GaSnTi4 (space group P-6m2), -0.5% (0001) biaxial strain by r2SCAN -> cell length a 4.603 Å, c 5.566 Å, ρ 6.178 g cm⁻³, ⟨dNN⟩ 2.684 Å, minimum first-shell distance around Sn 2.657 Å, maximum distance from Sn to its first-shell neighbors 3.010 Å
CuNi6Ru (space group P4/mmm) by r2SCAN -> cell length a 3.561 Å, c 7.033 Å, ρ 9.624 g cm⁻³, ⟨dNN⟩ 2.491 Å
Cs2I6LiMn (space group P-3m1) by r2SCAN -> cell length a 8.123 Å, c 7.023 Å, ρ 4.506 g cm⁻³, ⟨dNN⟩ 3.084 Å
Pt2Se3TaTe3 (space group Cm), pressurized to 8 GPa by r²SCAN+D3(BJ) -> cell length a 18.63 Å, unit cell dimension b 3.698 Å, c 5.610 Å, ρ 10.24 g cm⁻³, ⟨dNN⟩ 2.539 Å, minimum first-shell distance around Ta 2.445 Å
InNi3 (space group P6_3/mmc), spin-paired calculation by PBEsol -> cell length a 5.266 Å, c 4.164 Å, ρ 9.661 g cm⁻³, ⟨dNN⟩ 2.513 Å [experimental value: InNi3 (Ni3Sn type, P63/mmc): a = 5.32, c = 4.24 Å]
AgAuMo16 (space group C2/m), under uniaxial strain of -0.8% in the [100] direction by r2SCAN -> cell length a 9.942 Å, unit cell dimension b 9.561 Å, c 6.337 Å, ρ 10.69 g cm⁻³, ⟨dNN⟩ 2.681 Å, minimum first-shell distance around Ag 2.809 Å
arsenic pentachloride (AsCl5) (space group C2/m), pressurized to 1.5 GPa by HSE06+D3 -> cell length a 15.51 Å, unit cell dimension b 7.850 Å, c 8.792 Å, ρ 2.768 g cm⁻³, ⟨dNN⟩ 2.185 Å, minimum first-shell distance around As 2.077 Å
CoFeNiPt (space group Pmmm), under uniaxial strain of +0.5% in the [010] direction by PBEsol -> cell length a 3.575 Å, unit cell dimension b 3.626 Å, c 3.679 Å, ρ 12.83 g cm⁻³, ⟨dNN⟩ 2.546 Å, minimum first-shell distance around Fe 2.546 Å
InMnVF6 (space group P312) by r2SCAN -> cell length a 5.502 Å, c 5.661 Å, ρ 3.745 g cm⁻³, ⟨dNN⟩ 2.059 Å, minimum first-shell distance around V 1.958 Å, maximum distance from V to its first-shell neighbors 1.958 Å
Co3Fe8Ni3Pt2 (space group Amm2), -0.8% (100) biaxial strain by PBEsol -> cell length a 2.608 Å, unit cell dimension b 5.088 Å, c 27.57 Å, ρ 10.80 g cm⁻³, ⟨dNN⟩ 2.474 Å, minimum first-shell distance around Co 2.424 Å
xenon (Xe) (space group Im-3m), pressurized to 0.5 GPa by HSE06+D3 -> cell length a 4.953 Å, ρ 3.588 g cm⁻³, ⟨dNN⟩ 4.290 Å, minimum first-shell distance around Xe 4.290 Å, maximum distance from Xe to its first-shell neighbors 4.290 Å, relative volume change -16.80 % [experimental value: Xe (solid, Fm-3m) at ambient pressure: density = 3.77 g/cm³ (solidified gas)]
double perovskite Ba2LuO6Ru, input cell with Fm-3m symmetry by HSE06 -> cell length a 8.280 Å, ρ 7.566 g cm⁻³, ⟨dNN⟩ 2.168 Å, shortest Ru nearest-neighbor distance 1.947 Å [experimental value: a = 8.272 Å (diffraction)]
Zr3Ti3Ir2 (space group R32) by r2SCAN -> cell length a 7.508 Å, c 8.734 Å, ρ 9.368 g cm⁻³, ⟨dNN⟩ 2.655 Å
Pd2V (space group Immm), -1% (010) biaxial strain by r2SCAN -> cell length a 2.693 Å, unit cell dimension b 3.823 Å, c 8.173 Å, ρ 10.41 g cm⁻³, ⟨dNN⟩ 2.677 Å, minimum first-shell distance around Pd 2.669 Å [experimental value: Pd2V (Immm): a = 2.75, b = 3.751, c = 8.25 Å (diffraction, on the paper's own axes)]
AgAsNP (space group C2) by r2SCAN -> cell length a 7.979 Å, unit cell dimension b 8.605 Å, c 4.959 Å, ρ 5.671 g cm⁻³, ⟨dNN⟩ 2.031 Å
LuNbSe4 (space group C2/c), +0.5% (001) biaxial strain by r2SCAN -> cell length a 8.116 Å, unit cell dimension b 14.09 Å, c 6.406 Å, ρ 6.631 g cm⁻³, ⟨dNN⟩ 2.568 Å, lattice strain Δd/d0 of the (001) planes -0.393 %
TaW3Cu2 (space group Cmmm), +1.5% uniaxial strain along [010] by r2SCAN -> cell length a 3.233 Å, unit cell dimension b 4.338 Å, c 12.85 Å, ρ 15.84 g cm⁻³, ⟨dNN⟩ 2.645 Å, minimum first-shell distance around Cu 2.620 Å
CuNbRu (space group I4mm) by r2SCAN -> cell length a 3.247 Å, c 8.282 Å, ρ 9.793 g cm⁻³, ⟨dNN⟩ 2.667 Å
Ba2HfNbO6 (space group Fm-3m), +3% biaxial strain in the (111) plane by r2SCAN -> cell length a 8.368 Å, ρ 7.292 g cm⁻³, ⟨dNN⟩ 2.239 Å, minimum first-shell distance around O 2.070 Å, maximum distance from O to its first-shell neighbors 2.114 Å, lattice strain Δd/d0 of the (111) planes -2.239 %
Ge2MnNiSr (space group F222), ordered I-4m2 structure by r2SCAN -> cell length a 5.951 Å, unit cell dimension b 5.952 Å, c 10.61 Å, ρ 6.127 g cm⁻³, ⟨dNN⟩ 2.619 Å
CuNi4Pt3 (space group I4/mmm), pressurized to 15 GPa by PBEsol -> cell length a 3.680 Å, c 13.82 Å, ρ 15.68 g cm⁻³, ⟨dNN⟩ 2.508 Å, minimum first-shell distance around Cu 2.495 Å, maximum distance from Cu to its first-shell neighbors 2.602 Å
silver indium selenide (AgInSe2) (space group R-3m) by r2SCAN -> cell length a 3.965 Å, c 19.89 Å, ρ 7.003 g cm⁻³, ⟨dNN⟩ 2.806 Å, minimum first-shell distance around In 2.786 Å, maximum distance from In to its first-shell neighbors 2.786 Å [experimental value: a = 3.947, c = 19.884 Å (α-NaFeO2 type, 300 K, high-pressure phase, metastable at 1 bar); AgInSe2 (chalcopyrite, I-42d): density = 5.82 g/cm³ (298 K)]
Hg2Se6SnZn3 (space group C2) by r2SCAN -> cell length a 6.846 Å, unit cell dimension b 11.81 Å, c 6.830 Å, ρ 7.577 g cm⁻³, ⟨dNN⟩ 2.672 Å, β (conventional cell) 109.1 deg
Mo8Cr (space group I4/mmm) by r2SCAN -> cell length a 9.357 Å, c 3.125 Å, ρ 9.950 g cm⁻³, ⟨dNN⟩ 2.679 Å, minimum first-shell distance around Mo 2.669 Å, maximum distance from Mo to its first-shell neighbors 3.148 Å
AuCu3-type Pt3Pu by PBEsol -> cell length a 4.078 Å, ρ 20.31 g cm⁻³, ⟨dNN⟩ 2.883 Å [experimental value: a = 4.107 Å (diffraction)]
Ag8Sn2Sb (space group C2/m) by r2SCAN -> cell length a 6.991 Å, unit cell dimension b 13.10 Å, c 5.314 Å, ρ 8.967 g cm⁻³, ⟨dNN⟩ 2.813 Å, β (conventional cell) 111.6 deg
AsO8Sc2V (space group Amm2), +0.75% (001) biaxial strain by HSE06 -> cell length a 6.696 Å, unit cell dimension b 5.650 Å, c 8.343 Å, ρ 3.617 g cm⁻³, ⟨dNN⟩ 1.748 Å, minimum first-shell distance around O 1.648 Å
Ag3Co3CuIr (space group P-4m2) by PBEsol -> cell length a 3.852 Å, c 7.217 Å, ρ 11.73 g cm⁻³, ⟨dNN⟩ 2.596 Å
Ag4Al5Ni (space group P3m1) by r2SCAN -> cell length a 2.880 Å, c 21.75 Å, ρ 6.644 g cm⁻³, ⟨dNN⟩ 2.668 Å
GeSc2Te4 (space group C2/m) by HSE06 -> cell length a 15.51 Å, unit cell dimension b 4.154 Å, c 7.231 Å, ρ 5.337 g cm⁻³, ⟨dNN⟩ 2.914 Å, β (conventional cell) 116.0 deg
C8H26Al2N4 (space group P-1) by r²SCAN+D3(BJ) -> cell length a 6.061 Å, unit cell dimension b 6.792 Å, c 8.497 Å, ρ 1.181 g cm⁻³, ⟨dNN⟩ 1.180 Å, minimum first-shell distance around Al 1.589 Å
Ag4In3 (space group I4/mmm) by r2SCAN -> cell length a 3.684 Å, c 20.73 Å, ρ 9.158 g cm⁻³, ⟨dNN⟩ 2.868 Å